First-principles data

- GaSe (Iba2): QSGW with the vertex fundamental gap from vertex-corrected quasiparticle self-consistent GW 2.29 eV, vertex-corrected QSGW direct band gap 2.52 eV; vs observed: GaSe (2H epsilon layered hexagonal, P-6m2): smallest direct gap 2.02 eV (300 K, optical absorption); GaSe (layered): band gap 2.05 eV (300 K, direct)
- CdSnBr6 (R-3): QSGW with the vertex fundamental gap from vertex-corrected quasiparticle self-consistent GW 2.89 eV, vertex-corrected QSGW direct band gap 2.89 eV
- PtSO4 (P42/m): QSGW with the vertex fundamental gap from vertex-corrected quasiparticle self-consistent GW 5.84 eV, vertex-corrected QSGW direct band gap 6.07 eV
- LiLa3HfTiO9 (P1): QSGW with the vertex fundamental gap from vertex-corrected quasiparticle self-consistent GW 6.53 eV, vertex-corrected QSGW direct band gap 6.57 eV
- CsCaP (P4/nmm): QSGW with the vertex fundamental gap from vertex-corrected quasiparticle self-consistent GW 2.99 eV, vertex-corrected QSGW direct band gap 3.19 eV